DFT (PBEsol) predicts that wurtzite MgO [P63mc] has a volume of 12 Å³/atom. Experimentally, MgO (Fm-3m) has a volume of 9.34 Å³/atom (300 K, diffraction).

DFT (r2SCAN) gives MoVTe$_4$ (molybdenum vanadium telluride) [P-6m2, No. 187] (+1.5% biaxial strain in the (0001) plane) a theoretical band gap of 0.0 eV.

HSE06@PBE gives ordered Ge$_{0.25}$Si$_{0.75}$O$_2$ [P321, No. 150] (+2% biaxial strain in the (0001) plane) a theoretical smallest direct gap of 6.429 eV.

DFT (PBE) gives Mg$_2$GeO$_4$ (magnesium orthogermanate) [P-3m1, No. 164] (+1% biaxial strain in the (0001) plane) a strain normal to the (0001) plane of -0.352 %.

PBE+D3(BJ) predicts that TaReS3Te [P3m1] has a volume of 20 Å³/atom.

SevenNet-0 (machine-learned potential) predicts that 1T-chromium ditelluride [P-3m1, No. 164] (remark: doubtful: it includes the strain energy of another functional's geometry) has a formation energy of -0.3 eV/atom.

PET-OMAD-S (machine-learned potential) gives GeSb$_2$SeTe$_3$ [Imm2, No. 44] a volume of 30 Å³/atom.

MACE-MPA-0 (machine-learned potential) gives In$_6$NAs$_5$ [P3m1, No. 156] an elastic constant C44 of 17.47 GPa, a Poisson's ratio (Hill average) of 0.352, a Vickers hardness (empirical estimate) of 2.875 GPa, a longitudinal speed of sound in a polycrystal of 3.902 km/s, a transverse speed of sound in a polycrystal of 1.865 km/s and an elastic Debye temperature of 207.5 K.

DFT (PBE) predicts that LiNaIn$_2$Se$_4$ (lithium sodium indium selenide) [I-4, No. 82] has a mean electron effective mass of 0.21 m_e.

SevenNet-0 (machine-learned potential) gives ScGaO3 [R-3] a shear modulus (Hill average) of 73.10 GPa, a Young's modulus (Hill average) of 194.3 GPa, an elastic constant C11 of 308.2 GPa, an elastic constant C12 of 157.7 GPa, an elastic constant C13 of 127.4 GPa and an elastic constant C33 of 275.8 GPa.

PET-OMat-S (machine-learned potential) gives MnFeNi2 [Cmmm] a volume of 12 Å³/atom.

DFT (PBE) gives hexagonal BaVSe3 [P63/mmc] a net magnetic moment of 0.2 μB/atom.

DFT (PBEsol) predicts that 3R-CaGe2 [R-3m] has a density of states within about 0.2 eV of the Fermi level of 0.182 states/eV per atom, a mean Fermi velocity of 4.603 10⁵ m/s and an energy relative to the P63mc structure of -1.45 meV/atom.

DFT (PBE) predicts that SnGe$_4$SiN$_8$ [C2/m, No. 12] has a lattice constant a of 10.23 Å, a lattice constant b of 5.894 Å, a lattice constant c of 5.952 Å, a density of 6.202 g/cm³, a mean distance to the nearest neighbour of 1.945 Å and a β of the conventional cell of 125.0 °.

PBE+U gives Ag$_5$FeGe$_2$O$_8$ [C2, No. 5] a net magnetic moment of 0.3 μB/atom.

DFT (PBEsol) predicts that Pd2NiZn [Pmm2] has a volume of 13 Å³/atom.

DFT (PBE) gives Nb$_5$N$_6$ (niobium nitride) [P6$_3$/mcm, No. 193] a volume of 11 Å³/atom. Experimentally, it has a volume of 11.02 Å³/atom (diffraction).

PET-OMat-S (machine-learned potential) gives Hg$_2$Zn$_2$S$_3$Se [P3m1, No. 156] (+2.4% biaxial strain in the (11-20) plane) an energy relative to the unstrained cell of 8.023 meV/atom and a mean in-plane stress, positive in tension of 2.173 GPa.

MACE-MPA-0+D3(BJ) (machine-learned potential) predicts that AgLi3H8N4 [I-4] has a volume of 9 Å³/atom.

rSCAN predicts that HfNbCN [R3m] has a density of states within about 0.2 eV of the Fermi level of 0.325 states/eV per atom and a mean Fermi velocity of 6.696 10⁵ m/s.

DFT (PBE) gives Pb2SSe [R-3m] a lattice constant a of 4.322 Å, a lattice constant c of 21.18 Å, a density of 7.642 g/cm³, a mean distance to the nearest neighbour of 3.037 Å, a shortest distance from Se to its first shell of neighbours of 3.096 Å and a longest distance from Se to its first shell of neighbours of 3.096 Å.

revPBE predicts that Zr$_2$AsO [R-3m, No. 166] (at 7.5 GPa) has a mean Fermi velocity of 4.595 10⁵ m/s.

MACE-MPA-0 (machine-learned potential) gives VHI [P6$_3$/mmc, No. 194] a formation energy of 0.1 eV/atom.

PET-MAD-S 1.6+D3(BJ) (machine-learned potential) gives Ti2Pt2GeSi [R3m] (+1% biaxial strain in the (11-20) plane) a volume of 17 Å³/atom.

DFT (PBE) predicts that cuprite-type disilver oxide (remark: doubtful) has a longitudinal speed of sound in a polycrystal of 3.292 km/s, a transverse speed of sound in a polycrystal of 0.393 km/s and an elastic Debye temperature of 50.32 K. Measurements on it find a Debye temperature of 90 K.

GW (G₀W₀@PBE) gives InGaTe2 [P-6m2] (remark: doubtful: the step to a band edge, which was taken from another method's bands, may not hold here) a theoretical band gap of 0.8 eV.

DFT (PBE) predicts that Zr$_2$Ta$_3$N$_5$ (zirconium tantalum nitride) [R-3m, No. 166] has a density of 11.69 g/cm³, a mean distance to the nearest neighbour of 2.223 Å, a lattice constant a of 3.178 Å, a lattice constant c of 38.75 Å and a mean distance from the Ta site to its 6 nearest neighbours of 2.214 Å.

DFT (PBEsol) gives HfVO$_4$ (hafnium vanadium oxide) [R-3m, No. 166] a density of states within about 0.2 eV of the Fermi level of 0.501 states/eV per atom, a spin polarisation near the Fermi level of 100 % and a largest spin moment on one atom of 1.076 μB.

DFT (PBEsol) predicts that a sheet of SnBiSbS$_4$ (remark: doubtful) has a mean in-plane Young's modulus of the sheet of 91.09 N/m.

DFT (PBE) gives ordered Hf$_{0.25}$Ti$_{0.75}$Si [Pmmm, No. 47] (remark: doubtful: it includes the strain energy of another functional's geometry) a formation energy of -0.5 eV/atom.

PBE+D3(BJ) gives In$_3$GaSe$_2$S$_2$ [P3m1, No. 156] (+3% biaxial strain in the (0001) plane) a lattice constant a of 4.000 Å, a lattice constant c of 15.82 Å, a density of 4.821 g/cm³, a mean distance to the nearest neighbour of 2.583 Å, a shortest distance from S to its first shell of neighbours of 2.473 Å and a longest distance from S to its first shell of neighbours of 2.560 Å.

BLYP predicts that NaMgP [P63mc] has a theoretical band gap of 0.9 eV.